Compound  Symmetry  System  Theory  Remark  E_form [eV/atom]  observed
orthorhombic ZnGeN2  Pna21  -  PET-OMAD-S (machine-learned potential)  -  -0.34  -
TiO2-II  Pbcn  -  SCAN  doubtful: it includes the strain energy of another functional's geometry  -3.39  TiO2 (phase not stated): formation enthalpy -944.7 kJ/mol, or -3.264 eV/atom (298 K)
chalcopyrite BeSiAs2  -  -  PET-OMat-S (machine-learned potential)  -  -0.22  -
rhombohedral Ni4Fe3  R3m  -  SevenNet-l3i5 (machine-learned potential)  -  0.02  -
In2Ga2SSe3  Cm  sheet, 1 layer  LDA  doubtful: it includes the strain energy of another functional's geometry  -0.52  -
trigonal Al2Mo4CN  P-3m1  -  MACE-MPA-0 (machine-learned potential)  -  -0.19  -
monoclinic Bi2Sb2Se3Te2S  Pm  -  PET-MAD-S 1.6+D3(BJ) (machine-learned potential)  -  -0.33  -
tetragonal SnTiZr2O8  I-4m2  -  GGA-PBE  -  -2.74  -
ZrTiSi2  Pmn21  -  optB88-vdW  doubtful: it includes the strain energy of another functional's geometry  -0.77  -
monoclinic Zn3STe2  Cm  -  GGA-PBEsol  doubtful: it includes the strain energy of another functional's geometry  -0.48  -
tetragonal Bi2O2Se  I4/mmm  -  LAK  doubtful: it includes the strain energy of another functional's geometry  -1.06  formation enthalpy -437.7 kJ/mol (298 K, temperature dependence of measured decomposition pressure)
trigonal PtSn2Hf2Se10  P3m1  -  GGA-PBE  doubtful: it includes the strain energy of another functional's geometry  -0.74  -
TaNbMo2Ir4Si4  Pm  -  GGA-PBEsol  -  -0.72  -
trigonal GaInS2  P-3m1  -  PET-OMat-S+D3(BJ) (machine-learned potential)  -  -0.63  -
orthorhombic SnPb4S5  Immm  -  r²SCAN  -  -0.62  -
orthorhombic Pb3SiGe2Sn2  Fmm2  -  GGA-PBEsol  -  0.22  -
orthorhombic MgGeAsP  I212121  -  LAK  doubtful: it includes the strain energy of another functional's geometry  -0.37  -
monoclinic Mo3ZrTe8  Pm  -  rVV10  -  -0.27  -
trigonal CuAuSb2  P-3m1  -  PBE+D3(BJ)  doubtful: it includes the strain energy of another functional's geometry  -0.02  -
chalcopyrite GaCuSe2  -  -  LDA  -  -0.46  formation enthalpy -316.6 kJ/mol, or -0.8203 eV/atom
Hf2ZrTiO8  Pmmm  -  r²SCAN  -  -3.69  -
rhombohedral MoSnPtSe6  R3  -  PET-OMAD-S (machine-learned potential)  doubtful: it includes the strain energy of another functional's geometry  -0.31  -
triclinic InScSiGeO7  P1  -  GGA-PBE  -  -2.39  -
cubic AlCuRu  F-43m  -  LDA  doubtful: it includes the strain energy of another functional's geometry  0.24  -
orthorhombic Sn3Si2CGe4  Imm2  -  PBE+D3(BJ)  doubtful: it includes the strain energy of another functional's geometry  0.22  -
monoclinic Ga2BP3  Cc  -  PET-MAD-S 1.6 (machine-learned potential)  -  -0.40  -
rhombohedral Al4GaP5  R3m  -  GGA-PBE  -  -0.59  -
In2TeSe  Pmn21  sheet, 1 layer  MACE-MPA-0+D3(BJ) (machine-learned potential)  -  -0.31  -
monoclinic TiHfN2O  Cc  -  GGA-PBE  -  -1.97  -
monoclinic Ti3ZrO8  C2/m  -  revPBE  doubtful: it includes the strain energy of another functional's geometry  -2.92  -
monoclinic TaLuO4  C2/m  -  rSCAN  doubtful: it includes the strain energy of another functional's geometry  -3.50  -
monoclinic Ge3Si3N8  Pm  -  vdW-DF-C09  -  -0.79  -